Within r2SCAN, SnLa2As (Cmcm, #63) is found to have a volume of 31.2 Å³/atom.
ScKO2 (R-3m, #166) was studied in r²SCAN+rVV10, where its volume equals 13.5 Å³/atom.
Within PBEsol, V64NiAl31C32 (P-6m2) is found to have a volume of 11.7 Å³/atom.
Within r²SCAN+rVV10, ordered Hf0.5Zr4.5In (P4/mmm, #123) is found to have a volume of 22.4 Å³/atom.
Ta6Bi2O19 (P63/mcm, #193) was studied in r2SCAN, where its volume equals 12.8 Å³/atom.
Fe11Co5 (P4/mmm) was studied in r2SCAN, where its volume equals 11.4 Å³/atom.
Within HSE06, Ti3Sm2Na2O10 (I4/mmm, #139) is found to have a volume of 12.0 Å³/atom.
Within r2SCAN, ordered Cd0.2Zn0.8Te (I-4, #82) is found to have a volume of 29.8 Å³/atom.
Within r2SCAN, Zr5HfN3 (Cmmm, #65) is found to have a volume of 16.0 Å³/atom.
Within r2SCAN, Heusler MnPd2Sb (Fm-3m, #225) is found to have a volume of 16.7 Å³/atom. When it is measured, the volume is 16.57 Å³/atom (diffraction).
Within r2SCAN, CoTa2Si2 (C2/m, #12) is found to have a volume of 13.9 Å³/atom.
V2MnO5 (Cmcm, #63) was studied in r²SCAN+rVV10, where its volume equals 11.2 Å³/atom.
Zr2Co3Ni4 (Fmmm) was studied in r2SCAN, where its volume equals 12.8 Å³/atom.
Within r2SCAN, ordered Ba2.5Ca0.5Ir2O9 (P1, #1) is found to have a volume of 14.5 Å³/atom.
Ca4N2HBr (R-3m, #166) was studied in r2SCAN, where its volume equals 18.1 Å³/atom.
Cu2InBS4 (I-4) was studied in r²SCAN+rVV10, where its volume equals 17.3 Å³/atom.
Within r²SCAN+rVV10, Ga4CdP4S (R3m, #160) is found to have a volume of 20.9 Å³/atom.
Ga5CoTb (P4/mmm, #123) (spin-restricted) was studied in r2SCAN, where its volume equals 16.9 Å³/atom.
ordered In0.5Al0.5N (Pna21, #33) was studied in HSE06, where its volume equals 12.6 Å³/atom.
YRe2SiC (Cmcm) was studied in r2SCAN, where its volume equals 15.5 Å³/atom.
RuMgO4 (P2/c, #13) was studied in r2SCAN, where its volume equals 10.7 Å³/atom.
Within r²SCAN+rVV10, orthorhombic perovskite barium titanate is found to have a volume of 12.8 Å³/atom. When it is measured, the volume is 12.87 Å³/atom (diffraction).
orthorhombic zirconium(IV) nitride was studied in r2SCAN, where its volume equals 12.4 Å³/atom. As measured, Zr3N4 (I-43d) has a volume of 10.94 Å³/atom (diffraction).
Within PBEsol, TiTa4W3 (Pmmm) is found to have a volume of 16.6 Å³/atom.